Computed values

Compound, Symmetry, Theory, Remark, Atomic volume [Å3/atom], experiment
CdIn4Sb4S, R3m, r2SCAN+D3(BJ)-ATM, -, 33, -
V4Cr5, C2/m, PBEsol, -, 12, -
Ni4Cu3Al, I4/mmm, EAM (force field), doubtful: it relaxed to a cell whose proportions differ from the given one's by over 8%, 12, -
Co4In3Sn4Pb, Amm2, PBEsol, -, 18, -
Pd6AgBi, P4/mmm, r2SCAN+rVV10, -, 16, -
Zr2I2BrCl, P1, LDA, -, 27, -
Ru2CuAl3, P4/nmm, r²SCAN, -, 13, -
Ti6CuGa2, P-62m, PET-MAD-S 1.6 (machine-learned potential), -, 16, -
Ti3AlC, R-3m, PET-OMat-S (machine-learned potential), -, 15, -
SrPb2Te2Se, Immm, PBEsol, -, 33, -
zinc-blende mercury selenide, F-43m, SCAN, -, 29, volume = 28.15 Å³/atom (diffraction)
Ga6PSb4As, C2, PBEsol, -, 26, -